DFT results

[HSE06 hybrid DFT] pre-perovskite PTO (space group I4/m, #87), P = 10 GPa: theoretical direct gap E_g,dir = 3.038 eV
[MACE-MPA-0 (machine-learned potential)] Al5 Cu1 Ti4 (space group P4/mmm, #123): C44 = 106.0 GPa, Poisson's ratio (Hill) = 0.277, longitudinal sound velocity v_l (polycrystalline) = 7.202 km/s, polycrystalline shear wave velocity = 4.000 km/s, θ_D from elastic constants = 531.8 K
[HSE06 hybrid DFT] Hf1 S7 Se1 Sn3 (space group R3m, #160), (0001) plane strained biaxially by -2.4%, remaining dimensions unchanged: avg. NN distance r_NN = 2.554 Å, min. S–1NN distance = 2.536 Å, longest S bond length in the first coordination shell = 2.559 Å
[rVV10] Cd2 Fe1 Rh4 Zn1 (space group P4/mmm, #123) (remark: not the ground state): lowest optical-branch frequency at the BZ center (negative for an imaginary mode) = 44.87 cm-1
[PET-OMAD-S (machine-learned potential)] B1 Ga2 Mn2 Y2 (space group C2/m, #12), biaxial ε_∥ = +1%, (100) plane: average volume per atom = 16.5 Å³/atom
[MACE-MPA-0+D3(BJ) (machine-learned potential)] Bi2 Ga1 La1 O6 (space group R3, #146): bulk elastic modulus = 95 GPa
[HSE06 hybrid DFT] Sb2O3 (space group P63mc), at 12 GPa: theoretical bandgap energy = 1.38 eV [experiment: Sb2O3 (senarmontite, Fd-3m) at ambient pressure: band gap 4.2 eV]
[r2SCAN meta-GGA] Al4 Ba1 S7 (space group C2/c, #15): CBM effective mass = 0.76 m0
[LAK] Ca2 In1 O6 W1 (space group Fm-3m, #225), P = 8 GPa (remark: doubtful: the average over energy may be far from the value at the Fermi level itself, and can even change the other way): DOS near E_F (about ±0.2 eV) = 0.718 states/eV per atom
[HSE06 hybrid DFT] corundum-type vanadium(III) oxide, uniaxial [11-20] strain of +1% (remark: doubtful): theoretical bandgap energy = 0.69 eV [experiment: unstrained V2O3 (monoclinic, antiferromagnetic insulator, C2/c): band gap 0.75 eV (single crystal, optical conductivity)]
[LDA+U] cubic CaVO₃ (space group Pm-3m, #221): DOS near E_F (about ±0.2 eV) = 0.255 states/eV per atom, spin polarization near the Fermi level = 99.95 %, largest atomic spin magnetic moment = 1.036 Bohr magnetons
[rev-vdW-DF2] Zr2TiS6 (space group P-31m): arithmetic mean of the Voigt and Reuss shear moduli = 27.11 GPa, Young's modulus (Voigt–Reuss–Hill average) = 65.97 GPa, C11 = 137.9 GPa, C12 = 28.67 GPa, C13 = 8.89 GPa
[MN15] Ba2 Cu2 F2 S1 Te1 (space group P4mm, #99): theoretical bandgap energy = 3.96 eV
[rev-vdW-DF2] Ge3 Sc2 Se3 Te3 (space group R3m, #160), P = 4 GPa: DOS near E_F (about ±0.4 eV) = 0.258 states/eV per atom
[EAM (force field)] Co16 Fe1 Mo1 (space group C2/m, #12): average volume per atom = 11.4 Å³/atom
[HSE06 hybrid DFT] Ge3 Mn1 Ru4 (space group I4/mmm, #139): net spin moment = 0.00 μ_B/atom
[HSE06 hybrid DFT] C15 UIr₂: DOS near E_F (about ±0.2 eV) = 0.759 states/eV per atom, spin polarization near the Fermi level = -9.36 %, largest atomic spin magnetic moment = 1.802 Bohr magnetons
[PET-OMat-S (machine-learned potential)] Cu3 Mn1 Te4 (space group P-43m, #215) (remark: without LO-TO splitting): maximum zone-center phonon frequency (no LO-TO splitting) = 218 cm-1
[AM05] Co6 Pd1 Pt1 (space group Fm-3m, #225): net spin moment = 1.34 μ_B/atom
[rVV10] C₇H₉NO₂S (space group P1, #1), P = 1 GPa (remark: doubtful: the cell isn't fully relaxed): average volume per atom = 9.0 Å³/atom [experiment: C7H9NO2S (P1) at ambient pressure: volume 10.14 Å³/atom (295 K, diffraction)]
[HSE06 hybrid DFT] Al1 As1 C2 Mn4 (space group P-6m2, #187), FM spin arrangement: net spin moment = 1.53 μ_B/atom
[DFT-LDA] SiP (silicon phosphide) (space group P-3m1, #164): average volume per atom = 19.2 Å³/atom [experiment: SiP (Cmc21): volume 20.64 Å³/atom (293 K, diffraction)]
[DFT (PBEsol)] Al3 Co4 Ta1 (space group P4/mmm, #123): average volume per atom = 11.8 Å³/atom
[MACE-MPA-0 (machine-learned potential)] La2 O2 Si1 (space group I4/mmm, #139) (remark: without LO-TO splitting): maximum zone-center phonon frequency (no LO-TO splitting) = 449 cm-1